r²SCAN gives BaCrF$_6$ (R$\bar{3}$m, No. 166) (+1% equibiaxial strain in (0001)) an ε$_{zz}$ (z normal to the (0001) plane) of -0.471 %.
LAK predicts that GaPbO$_3$ (P$\bar{3}$1m, No. 162) (remark: doubtful: the gap is so narrow that the bands may be inverted) has a directionally averaged hole effective mass (harmonic mean) of 0.430 m_e.
LDA predicts that HfRuIrSi$_2$ (I$\bar{4}$m2, No. 119) has a density of states within about 0.2 eV of the Fermi energy of 0.382 states/eV per atom.
BEEF-vdW predicts that C40 MoSi$_2$ has a volume per atom of 13.5 A^3/atom. In the lab, MoSi2 (I4/mmm) shows a volume of 13.42 Å³/atom (diffraction).
MACE-MPA-0 (machine-learned potential) predicts that TaP (I4$_1$md, No. 109) (-1.6% equibiaxial strain in (001)) has a strain energy E$_s$ of 10.52 meV/atom and a direction-averaged in-plane stress σ$_{ip}$ (positive for tension) of -6.864 GPa.
HSE predicts that AuIn5 (P4/mmm) has a volume per atom of 24.8 A^3/atom.
HSEsol gives TiVGe$_2$Si$_2$ (C2, No. 5) (cell parameters taken from TiNbGe$_2$Si$_2$) a computed band-gap energy of 0.00 eV.
GLLB-SC gives KMgBi (P4/nmm, No. 129) (at 4 GPa) a computed band-gap energy of 2.14 eV. In the lab, KMgBi (P4/nmm) at ambient pressure shows a band gap of 0.02 eV (single crystal, 5.2 K, scanning tunnelling spectroscopy).
PET-MAD-S 1.6 (machine-learned potential) predicts that HgBeZnTe$_3$ (P3m1, No. 156) (remark: without LO-TO splitting) has a top zone-centre optical mode of 461 cm⁻¹.
GGA-PBEsol predicts that V4Cu2CN (P-3m1) has a volume per atom of 11.0 A^3/atom.
LDA predicts that TiAlSi (Cmcm, No. 63) has a formation energy per atom of -0.55 eV atom⁻¹.
GGA-PBEsol gives KLiMgTe2 (I-4m2) a directionally averaged hole effective mass (harmonic mean) of 0.656 m_e, an arithmetic mean of the Voigt and Reuss shear moduli of 7.89 GPa, a Young's modulus (Voigt–Reuss–Hill average) of 20.91 GPa, a C11 of 45.86 GPa and a C12 of 6.87 GPa.
SevenNet-l3i5 (machine-learned potential) gives Zr$_2$VMn (R$\bar{3}$m, No. 166) an arithmetic mean of the Voigt and Reuss shear moduli of 17.09 GPa, a Young's modulus (Voigt–Reuss–Hill average) of 48.95 GPa, a maximum phonon frequency at Γ (simulation cell) of 193.4 cm⁻¹, a ν$_H$ of 0.432, a v$_L$ (polycrystal) of 4.631 km s⁻¹ and a polycrystalline transverse sound velocity of 1.601 km s⁻¹.
LDA predicts that TiTaWAl (F-43m) (remark: without LO-TO splitting) has a top zone-centre optical mode of 328 cm⁻¹.
GGA-PBEsol predicts that B$_7$P$_2$As$_3$Sb$_2$ (R3m, No. 160) (+3.6% equibiaxial strain in (11$\bar{2}$0)) has a direction-averaged in-plane stress σ$_{ip}$ (positive for tension) of 10.68 GPa.
HSE predicts that 4H-Ag (-2.4% axial strain in the [11$\bar{2}$0] direction) has a volume per atom of 17.6 A^3/atom. In experiments on unstrained Ag (P63/mmc), the volume is 18.04 Å³/atom (diffraction).
r²SCAN gives Ga2AlP2Sb (I-4m2) a formation energy per atom of -0.43 eV atom⁻¹.
HSE gives BaPtAs2 (P2/m) (remark: without LO-TO splitting) a top zone-centre optical mode of 228 cm⁻¹.
PET-OMat-S (machine-learned potential) predicts that Y$_3$C (Immm, No. 71) (remark: without LO-TO splitting) has a top zone-centre optical mode of 361 cm⁻¹.
MS2 predicts that CaPtGaAl$_2$ (I4mm, No. 107) has a volume per atom of 19.3 A^3/atom.
MACE-MPA-0 (machine-learned potential) gives Ga$_5$AlAs$_4$Sb$_2$ (Pmm2, No. 25) an arithmetic mean of the Voigt and Reuss shear moduli of 28.74 GPa, a Young's modulus (Voigt–Reuss–Hill average) of 73.67 GPa, a ν$_H$ of 0.282, a Vickers hardness (empirical model) of 4.340 GPa, a v$_L$ (polycrystal) of 4.355 km s⁻¹ and a polycrystalline transverse sound velocity of 2.401 km s⁻¹.
LDA gives Hf$_4$CB$_3$ (P4/mmm, No. 123) a density of states within about 0.2 eV of the Fermi energy of 0.406 states/eV per atom.
r²SCAN gives Hf$_2$Ti$_2$CN$_3$ (Pmmm, No. 47) an intrinsic resistivity at 300 K of 17.3 micro-ohm cm.
HISS predicts that LaScGa$_2$ (Cmmm, No. 65) has a density of states within about 0.4 eV of the Fermi energy of 0.445 states/eV per atom.